DFT results

Formula  Symmetry  System  Functional  Remark  Result  expt.
BaCdW2O8  I-4m2  -  PET-OMAD-S (machine-learned potential)  -  cell volume per atom 16.8 Å³ per atom  -
Cs2ZnF5  P4/mmm  +1% biaxial strain in the (001) plane  PBEsol  -  lowest optical phonon frequency at Γ (imaginary shown as negative) 51.22 cm-1  -
Zn4S2SeTe  C2/m  -  HSE06  doubtful: it includes the strain energy of another functional's geometry  formation energy -0.49 eV/atom  -
K2HgSnSe4  I-42m  -3% biaxial strain in the (001) plane  r²SCAN  -  energy difference ΔE with respect to the unstrained lattice 8.745 meV per atom; mean in-plane normal stress in the tension-positive convention -1.706 GPa  -
MgZn2O3  P3m1  under an applied pressure of 10 GPa  SCAN+rVV10  -  calculated band gap 1.81 eV  MgZn2O3 (alloy, P63mc): band gap 3.99 eV (film, optical transmission)
TiAuAl  F-43m  -  r²SCAN  without LO-TO splitting  highest Γ-point phonon frequency 278 cm-1  -
Sc4InGeC2  P-6m2  -  HSE12s  -  density of states within about 0.2 eV of the Fermi energy 0.208 states/eV per atom  -
Al3P2As  Imm2  -0.8% isotropic strain within the (001) plane  r²SCAN  -  lowest optical phonon frequency at Γ (imaginary shown as negative) 117.9 cm-1; lattice thermal conductivity (κ_xx + κ_yy + κ_zz)/3 at 300 K 52.43 W/mK; mean κ_lat of the monoisotopic crystal at T = 300 K 52.43 W/mK  -
In3Zn2Sn  P4/mmm  -  SOGGA  -  cell volume per atom 21.6 Å³ per atom  -
Y6In2GaP3  C2/m  -  PBEsol  -  longitudinal wave velocity of the polycrystalline aggregate 4.668 km/s; aggregate shear-wave velocity V_S 2.595 km/s; Debye temperature derived from elastic moduli 295.8 K  -
WMoSSe3  P3m1  -  rVV10  -  cell volume per atom 20.6 Å³ per atom  -
Li2MgHgF6  R3  -  PBEsol  -  cell volume per atom 11.2 Å³ per atom  -
Cs4TlCl5  I4  -  PBEsol  -  lowest optical phonon frequency at Γ (imaginary shown as negative) 34.08 cm-1; orientationally averaged electronic relative permittivity ε_r,∞ 2.780; static refractive index n(0) averaged over directions 1.667; optical anisotropy Δn (n_e − n_o) -0.003  -
HfTi2SnC4  P3m1  -  r²SCAN  doubtful  average electron effective mass 0.53 m0  -
Na2CdCl4  Cmmm  -  HSE06+BSE  -  E_B of the lowest-lying direct exciton 1.360 eV; spectral position of the lowest-energy bright exciton 4.554 eV; index of refraction at 589 nm (excitons included) 1.789  -
Hf2SSeTe2  Imm2  -  PBEsol  -  volumetric mass density 7.317 g/cm³; mean nearest-neighbour distance 2.637 Å; cell parameter a 3.654 Å; unit-cell parameter b 12.05 Å; cell parameter along the c axis 7.457 Å; Hf-site bond length averaged over the 4 nearest neighbours 2.640 Å  -
Ta2Sn2S7Se  P3m1  [11-20] axis strained uniaxially by +0.75%  HSE06+D3(BJ)  -  cell volume per atom 20.2 Å³ per atom  -
CdZn2SeTe2  P2  -  PET-OMAD-S (machine-learned potential)  -  lowest optical phonon frequency at Γ (imaginary shown as negative) 27.12 cm-1  -
RbScTe2  P63/mmc  -  EV93  -  average electron effective mass 0.74 m0  -
Ti3STe5  P3m1  in the Zr3STe5 lattice  HSE06  -  calculated band gap 0.00 eV  -
MgCdSTe  P3m1  +0.5% uniaxial strain along [0001]  HSEsol  -  calculated smallest valence-to-conduction band gap at the same k-point 1.450 eV; energy difference ΔE with respect to the unstrained lattice 0.083 meV per atom; uniaxial stress σ (positive in tension) 0.308 GPa  -
RbSnGaF6  P1  -  RS-DDH  -  calculated smallest valence-to-conduction band gap at the same k-point 7.855 eV  -
NiCu2Al3  P-3m1  -  PBEsol  -  ρλ perpendicular to the c-axis 11.78 10⁻¹⁶ Ω m²; product of resistivity and electron mean free path along the c direction 12.91 10⁻¹⁶ Ω m²; Poisson's ratio (Voigt–Reuss–Hill average) 0.314; longitudinal wave velocity of the polycrystalline aggregate 6.238 km/s; aggregate shear-wave velocity V_S 3.246 km/s; Debye temperature derived from elastic moduli 467.0 K  -
Mg2Rh6C  Fm-3m  -  PBEsol  without LO-TO splitting  highest Γ-point phonon frequency 601 cm-1  -
CsNaMg2Sb2  P4mm  -  r²SCAN  -  cell volume per atom 34.7 Å³ per atom  -
In2B3P4As  R3m  -  r2SCAN+D4  doubtful: it includes the strain energy of another functional's geometry  formation energy -0.09 eV/atom  -
Al2NP  R3m  -1.2% isotropic strain within the (0001) plane  r2SCAN+D3(BJ)  -  lattice strain perpendicular to the (0001) planes 0.487 %  -
ordered ZnS0.25Te0.75  R3m  -  r²SCAN  -  lowest optical phonon frequency at Γ (imaginary shown as negative) 36.42 cm-1; lattice thermal conductivity (κ_xx + κ_yy + κ_zz)/3 at 300 K 6.547 W/mK; basal-plane (⊥ c) lattice thermal conductivity at T = 300 K 6.434 W/mK; lattice thermal conductivity parallel to c (300 K) 6.773 W/mK; mean κ_lat of the monoisotopic crystal at T = 300 K 6.705 W/mK  -
Mg3Hg2ZnS6  P3m1  -  r²SCAN  -  cell volume per atom 23.3 Å³ per atom  -
Ni2ZrTiO6  R3  -  PBEsol+U  -  calculated band gap 3.36 eV  -
LiScRhSb  F-43m  -  PBEsol  -  static ε_r 27.6  -
InGa2B2As5  R3m  under an applied pressure of 6 GPa  PET-OMat-S (machine-learned potential)  -  lowest optical phonon frequency at Γ (imaginary shown as negative) 26.47 cm-1  -